Within PBE+D3(BJ), ordered Mg0.5Zn0.5O [Pmn21, #31] is found to have a volume of 12.5 Å³/atom.
orthorhombic tridymite (SiO2) [C2221, #20] (+1% isotropic strain within the (001) plane) was studied in Vashishta (force field), where its volume equals 14.6 Å³/atom. Experiment gives unstrained SiO2 (C2221) a volume of 15.08 Å³/atom (diffraction).
TiTaRu2 [P4/mmm, #123] (+0.5% isotropic strain within the (001) plane) was studied in DFT (PBEsol), where its mean Fermi velocity equals 3.116 10⁵ m/s, its energy relative to the unstrained cell equals 0.621 meV/atom and its mean in-plane stress, positive in tension equals 0.979 GPa.
CuPdNiZn [F-43m, #216] was studied in DFT (PBEsol) (remark: doubtful), where its density of states within about 0.2 eV of the Fermi level equals 0.249 states/eV per atom.
Within WC, RbGeBrI2 [Cm] is found to have an electron effective mass of 0.26 m_e.
Within PBE+D3(BJ), GaAl2P3 [P3m1, #156] is found to have a shear modulus (Hill average) of 50.13 GPa, a Young's modulus (Hill average) of 125.9 GPa, an elastic constant C11 of 162.8 GPa, an elastic constant C12 of 51.91 GPa and an elastic constant C13 of 43.63 GPa.
Within vdW-DF-C09, ScLuTi2O6 [P-3m1, #164] (+1.6% isotropic strain within the (10-10) plane) is found to have a magnetic moment of 0.10 μB/atom.
Within AM05, TiGeO4 [P-421m] (on the lattice of SnGeO4) is found to have a hole mass (harmonic mean over directions) of 1.764 m_e.
Within DFT (PBEsol), Mg2Zn2S3Se [P3m1] is found to have a volume of 21.6 Å³/atom.
Within DFT (PBEsol), Li2H2SeO5 [P21, #4] (-2.4% [001] uniaxial strain) is found to have a calculated band gap of 4.16 eV.
Within PET-OMAD-S (machine-learned potential), SnSb2Te4 [I-4m2, #119] (-3% [001] uniaxial strain) is found to have a volume of 31.4 Å³/atom. Experiment gives unstrained SnSb2Te4 (R-3m) a volume of 31.94 Å³/atom (diffraction).
Within PBE+D3(BJ), ordered W0.25Mo0.75Te2 [Pm, #6] (+1% [010] uniaxial strain) is found to have a density of states within about 0.4 eV of the Fermi level of 0.347 states/eV per atom, an energy relative to the unstrained cell of 0.728 meV/atom and a uniaxial stress, positive in tension of 1.060 GPa.
Within PBE+D3(BJ), In3GaSe4 [P3m1] is found to have a lowest optical phonon at the zone centre (negative if imaginary) of 18.57 cm⁻¹.
GaBP2 [R3m, #160] (+0.5% [0001] uniaxial strain) was studied in DFT (PBEsol), where its energy relative to the unstrained cell equals 0.316 meV/atom and its uniaxial stress, positive in tension equals 1.322 GPa.
Within DFT (PBE), LiMnO2 [P2/c] is found to have a largest spin moment on one atom of 3.444 μB. Experiment gives LiMnO2 (Pmmn) an ordered moment of 3.69 μB (for Mn, at 11 K, by neutron diffraction, on a powder).
A 2D slab of FeI2 (uniaxial strain ε_xx = +2%, x ∥ shortest lattice vector) was studied in DFT (PBEsol), where its density of states within about 0.2 eV of the Fermi level equals 1.152 states/eV per atom, its spin polarisation near the Fermi level equals -98.37 %, its largest spin moment on one atom equals 3.364 μB, its energy relative to the unstrained cell equals 1.953 meV/atom and its uniaxial stress, positive in tension equals 0.677 N/m.